Calculated properties

MgZnSe2 (space group R-3m, no. 166) / r²SCAN (remark: doubtful) / hole mass (harmonic mean over directions) 0.567 m_e
wurtzite CdS / GGA-PBEsol / hole mass (harmonic mean over directions) 0.317 m_e / shear modulus (Hill average) 17.31 GPa / Young's modulus (Hill average) 47.49 GPa / elastic constant C11 86.02 GPa / elastic constant C12 52.73 GPa; vs observed: hole mass = 0.8 m_e (300 K), shear modulus = 15 GPa, Young's modulus = 42 GPa (hexagonal, polycrystal, 293 K), C11 = 90.7 GPa, C12 = 58.1 GPa (wurtzite, 300 K)
BeZnS2 (space group P3m1, no. 156), +2% uniaxial strain along [0001] / GGA-PBEsol / hole mass (harmonic mean over directions) 0.533 m_e / shear modulus (Hill average) 44.89 GPa / Young's modulus (Hill average) 113.7 GPa / elastic constant C11 141.3 GPa / elastic constant C12 54.20 GPa
cubic antiperovskite Ca3NBi / GGA-PBE / hole mass (harmonic mean over directions) 0.117 m_e
Na2O (space group Fm-3m), -1% uniaxial strain along [001] / LAK (remark: doubtful) / hole mass (harmonic mean over directions) 5.550 m_e
Li2O (space group Fm-3m) / r²SCAN (remark: doubtful) / hole mass (harmonic mean over directions) 1.410 m_e
rock-salt SrSe / GGA-PBE / hole mass (harmonic mean over directions) 0.431 m_e
wurtzite ZnO (space group P63mc), +3.6% biaxial strain in the (0001) plane, other dimensions held / r²SCAN / hole mass (harmonic mean over directions) 0.524 m_e; vs observed: unstrained ZnO (P63mc): hole mass = 0.59 m_e (overall value)
anatase (TiO2), +2% biaxial strain in the (001) plane / GGA-PBEsol / hole mass (harmonic mean over directions) 1.382 m_e / energy relative to the unstrained cell 7.920 meV/atom / mean in-plane stress, positive in tension 5.828 GPa; vs observed: unstrained TiO2 (anatase, I41/amd): hole mass = 0.8 m_e (298 K)
GeSiO4 (space group Cmmm, no. 65), on the lattice of SnSiO4 / r²SCAN / hole mass (harmonic mean over directions) 1.433 m_e
PbAg2S2 (space group P-3m1, no. 164) / GGA-PBE (remark: doubtful: the gap is so narrow that the bands may be inverted) / hole mass (harmonic mean over directions) 0.958 m_e
Sc2AlN3 (space group I4/mmm, no. 139), +4.5% uniaxial strain along [001], other dimensions held / LDA (remark: doubtful: the gap is so narrow that the bands may be inverted) / hole mass (harmonic mean over directions) 0.324 m_e
zinc-blende ZnS, at 2.5 GPa / revPBE+D3(BJ) / hole mass (harmonic mean over directions) 0.379 m_e; vs observed: ZnS (zincblende, F-43m) at ambient pressure: hole mass = 0.59 m_e (300 K)
cubic CdF2 / GLLB-SC / hole mass (harmonic mean over directions) 1.042 m_e
β-SiC, -1.2% biaxial strain in the (001) plane / PBEsol+D3(BJ) (remark: doubtful) / hole mass (harmonic mean over directions) 0.505 m_e; vs observed: unstrained SiC (3C, F-43m): hole mass = 0.45 m_e
antifluorite Rb2S (space group Fm-3m), +1.6% biaxial strain in the (001) plane, other dimensions held / GGA-PBEsol (remark: doubtful) / hole mass (harmonic mean over directions) 2.559 m_e
α-GeTe (space group R3m, no. 160) / r²SCAN / hole mass (harmonic mean over directions) 0.211 m_e; vs observed: hole mass = 0.3 m_e (2e+20 carriers per cm³, density-of-states)
hexagonal Na3Sb / BLYP+D3(BJ) / hole mass (harmonic mean over directions) 0.294 m_e
cuprite Cu2O, -0.5% biaxial strain in the (001) plane / LDA (VWN) / hole mass (harmonic mean over directions) 0.371 m_e; vs observed: unstrained Cu2O (Pn-3m): hole mass = 0.61 m_e
zinc-blende SiGe, -0.5% biaxial strain in the (001) plane / GFN1-xTB (tight binding) / hole mass (harmonic mean over directions) 0.211 m_e / energy relative to the unstrained cell 0.423 meV/atom / mean in-plane stress, positive in tension -0.584 GPa
ZnSe, at 1.5 GPa / GGA-PBEsol / hole mass (harmonic mean over directions) 0.223 m_e; vs observed: ZnSe (zincblende, F-43m) at ambient pressure: hole mass = 0.6 m_e
wurtzite MgS (space group P63mc, no. 186) / GGA-PBEsol / hole mass (harmonic mean over directions) 0.645 m_e / shear modulus (Hill average) 17.75 GPa / Young's modulus (Hill average) 48.29 GPa / elastic constant C11 84.48 GPa / elastic constant C12 49.91 GPa
GaAl3Sb4 (space group I-42m, no. 121) / GGA-PBEsol / hole mass (harmonic mean over directions) 0.139 m_e
BSb (space group F-43m, no. 216) / PBEsol+D3(BJ) / hole mass (harmonic mean over directions) 0.204 m_e
TiSi2C3 (space group I-4m2), +3% biaxial strain in the (001) plane, other dimensions held / GGA-PBEsol / hole mass (harmonic mean over directions) 0.736 m_e / energy relative to the unstrained cell 26.56 meV/atom / mean in-plane stress, positive in tension 12.14 GPa
CsAu (space group Pm-3m), +1.2% biaxial strain in the (110) plane / WC / hole mass (harmonic mean over directions) 0.119 m_e
CaCdC2O6 (space group R-3, no. 148), on the lattice of CaMgC2O6 / r²SCAN / hole mass (harmonic mean over directions) 1.716 m_e
Al2PAs (space group I-42d, no. 122) / LDA / hole mass (harmonic mean over directions) 0.288 m_e / shear modulus (Hill average) 44.29 GPa / Young's modulus (Hill average) 112.7 GPa / elastic constant C11 122.6 GPa / elastic constant C12 62.63 GPa
cubic Li3Sb, +5.4% shear strain between [001] and [110] / GGA-PBEsol / hole mass (harmonic mean over directions) 0.280 m_e / energy relative to the unstrained cell 7.878 meV/atom / shear stress 2.724 GPa
ScGaAl2N4 (space group P-42m, no. 111) / GGA-PBEsol / hole mass (harmonic mean over directions) 2.663 m_e / shear modulus (Hill average) 76.76 GPa / Young's modulus (Hill average) 201.7 GPa / elastic constant C11 238.2 GPa / elastic constant C12 148.2 GPa
YGaN2 (space group P3m1, no. 156) / rSCAN (remark: doubtful) / hole mass (harmonic mean over directions) 8.838 m_e
rock-salt BaSe / SCAN / hole mass (harmonic mean over directions) 0.483 m_e